Computed values

## HfSSe [P-3m1], P-3m1 order with 38% unlike pairs
MACE-MPA-0+D3(BJ) (machine-learned potential) results
volume: 22.7 Å³/atom

## Nb-W compound NbW3 [Cmmm, #65], (001) biaxial strain, ε = +1.5%
MACE-MPA-0 (machine-learned potential) results
volume: 16.8 Å³/atom

## LiSbS2 [P3m1, #156]
MACE-MPA-0 (machine-learned potential) results
volume: 26.6 Å³/atom

## BaSrTi2O6 [Pm], at 6 GPa
vdW-DF-C09 results
volume: 11.9 Å³/atom

## ordered Ge0.875Si0.125 [P3m1, #156]
DFT (PBE) results
volume: 23.4 Å³/atom

## Ti2CN [P4/mmm, #123], [100] axis strained uniaxially by -0.8%
DFT (PBE) results
volume: 9.8 Å³/atom

## Fe2Co4InSi [R-3m]
MACE-MPA-0 (machine-learned potential) results
volume: 12.2 Å³/atom

## scandium orthoaluminate [R32, #155], (10-10) biaxial strain, ε = +0.75%
rigid-ion Morse (force field) results
volume: 10.2 Å³/atom
measured: unstrained ScAlO3 (Pnma): volume = 9.30 Å³/atom (293 K, diffraction)

## gadolinium nickel arsenide GdNi5As3 [Cmcm, #63]
PBE+U results
volume: 14.7 Å³/atom

## indium aluminum oxide InAlO3 [P63/mmc, #194]
SevenNet-0 (machine-learned potential) results
volume: 11.3 Å³/atom

## Li4PH [I41/a, #88]
PBE+D3(BJ) results
volume: 13.3 Å³/atom

## ordered Mg0.25Zn0.75O [Cc, #9], (001) biaxial strain, ε = -3%
r2SCAN meta-GGA results
volume: 11.5 Å³/atom